Formula, Symmetry, System, experimental value, Functional, Remark, Highest zone-center phonon [cm⁻¹]
BaGaGeH, P3m1, +4.5% biaxial strain in the (11-20) plane, -, PBE, without LO-TO splitting, 1037
Ti, P6/mmm, "+1.6% biaxial strain in the (11-20) plane, other dimensions held", -, MACE-MPA-0 (machine-learned potential), without LO-TO splitting, 169
orthorhombic perovskite barium metatitanate, -, -2.4% biaxial strain in the (001) plane, unstrained BaTiO3 (Amm2): highest zone-centre phonon 532 cm⁻¹ (Raman scattering), PBEsol, without LO-TO splitting, 547
rock salt zirconium(III) nitride, -, -, -, PBE, without LO-TO splitting, 478